First-principles data

When CaYAuTe3 [Cmcm] is calculated with BEEF-vdW, the hole conductivity effective mass (directional harmonic mean) is 0.302 m₀.
When ordered YSe0.75S0.25 [Pm-3m] is calculated with PBEsol+SOC (remark: doubtful: it includes the strain energy of another functional's geometry), the formation energy is -1.90 eV/atom.
When HfSiO4 (I41/amd) is measured, the volume is 10.73 Å³/atom (diffraction). We ran optB88-vdW on hafnium(IV) silicate [I4_1/amd] and found that its atomic volume is 10.9 A^3/atom.
We ran r2SCAN+D3(BJ)+SOC on MgZnSeTe [Cc] and found that its atomic volume is 27.2 A^3/atom.
When AgAl5 [P-3m1] is calculated with EAM (force field), the polycrystalline shear modulus in the Voigt-Reuss-Hill approximation is 27.66 GPa, the E_VRH is 75.06 GPa, the second-order elastic constant C11 is 127.5 GPa, the second-order elastic constant C12 is 69.75 GPa, the second-order elastic constant C13 is 65.57 GPa and the second-order elastic constant C33 is 128.5 GPa.
When Sc2Zr2FeRuCo2 [I4mm] is calculated with HISS, the transverse sound velocity vt of the polycrystalline aggregate is 3.668 km/s and the Debye characteristic temperature from elastic data is 482.6 K.
When ZnSi [P2_1/m] is calculated with r2SCAN+D3(BJ), the formation energy is 0.25 eV/atom.
We ran r²SCAN on Al2PBi [I-42d] and found that its atomic volume is 25.6 A^3/atom.
When CaHOF [R3m] (+1.6% (0001) biaxial strain, out-of-plane dimension fixed) is calculated with r2SCAN+D4, the strain energy is 3.045 meV atom⁻¹ and the mean biaxial stress (tension positive) is 2.184 GPa.
We ran r²SCAN on Hf2SiN [P6_3/mmc] and found that its electronic density of states near the Fermi level (within about 0.2 eV) is 0.322 states/eV per atom.
We ran r²SCAN on NaLiHg2I6 [Cm] and found that its conduction-band effective mass is 0.34 m₀.
We ran r²SCAN on zinc-blende MgSe [F-43m] and found that its max. Γ phonon freq. (computed cell) is 323.0 cm⁻¹.